DFT results

At the SOGGA level, MgZn4S4Se (space group R3m) shows a hole mass (harmonic mean over directions) of 0.401 m_e.

At the HSE level, AgGaSe₂ (space group P-4m2, No. 115) (uniaxial ε_[110] = +2.4%, ε_⊥ = 0) shows a computed smallest direct gap of 0.835 eV. When unstrained AgGaSe2 (I-42d) is measured, the band gap is 1.83 eV.

At the HSE level, MgCu₂Zn₂O₅ (space group R3m, No. 160) (lattice fixed to that of MgCd₂Zn₂O₅) shows a density of states within about 0.2 eV of the Fermi level of 0.293 states/eV per atom.

At the GGA-PBEsol level, CuAgHgSnS4 (space group I-4) (+2.25% biaxial strain in the (001) plane, other dimensions held) shows a computed band gap of 0.00 eV.

According to GGA-PBEsol, ordered ZnGa₀.₅Al₀.₅ (space group C2/m, No. 12) has a lowest optical phonon at the zone centre (negative if imaginary) of 66.09 cm⁻¹.

According to r²SCAN, Au₃NbTe₄ (space group P-43m, No. 215) (ε_biax = -3% in the (110) plane) has an energy relative to the unstrained cell of 10.93 meV/atom and a mean in-plane stress, positive in tension of -1.950 GPa.

According to GGA-PBEsol, Y4NbV3Si4 (space group I-42m) (on the lattice of Sc4NbV3Si4) (remark: without LO-TO splitting) has a highest zone-center phonon of 412 cm⁻¹.

According to AM05+SOC, SnVS₄ (space group P2/m, No. 10) has a computed band gap of 0.00 eV.

At the GGA-PBEsol level, ordered Hf₀.₂₅Zr₀.₇₅VGe (space group I4mm, No. 107) shows a density of states within about 0.4 eV of the Fermi level of 0.490 states/eV per atom, a shear modulus (Hill average) of 80.08 GPa, a Young's modulus (Hill average) of 206.5 GPa, a highest zone-centre vibration of the computed cell of 316.4 cm⁻¹, an energy of mixing from HfVGe and ZrVGe in the P4/nmm structure of 0.325 meV/atom and a Poisson's ratio (Hill average) of 0.289.

At the r²SCAN level, WP₂ (space group C2/m, No. 12) (sheared by +3.6% between the [100] and [010] axes) shows a computed band gap of 0.00 eV. In experiments on unstrained WP2 (Cmc21), the band gap is 0 eV (a metal, no gap).

According to HSE, Ga₂Se₃ (space group R-3c, No. 167) has a computed band gap of 0.00 eV. Experimentally, Ga2Se3 (Cc) has a band gap of 2.28 eV (optical absorption edge).

At the PET-MAD-S 1.6 (machine-learned potential) level, K₂ZrWO₆ (space group Fm-3m, No. 225) shows a lowest optical phonon at the zone centre (negative if imaginary) of 96.50 cm⁻¹, a mean lattice thermal conductivity at 300 K of 6.781 W/(m K) and a mean lattice thermal conductivity at 300 K with a single isotope of each element of 6.832 W/(m K).

At the MACE-MPA-0 (machine-learned potential) level, InGa3Al4As8 (space group R3m) shows a lowest optical phonon at the zone centre (negative if imaginary) of 28.08 cm⁻¹.

According to rev-vdW-DF2+SOC, CdSnCl6 (space group R-3) has a computed smallest direct gap of 1.937 eV.

According to evGW@r2SCAN, BiSO3F (space group P21/m) has a computed smallest direct gap of 6.020 eV.

According to LDA, Hf₂BTe (space group R-3m, No. 166) has a density of states within about 0.2 eV of the Fermi level of 0.417 states/eV per atom and a mean Fermi velocity of 5.230 10⁵ m/s.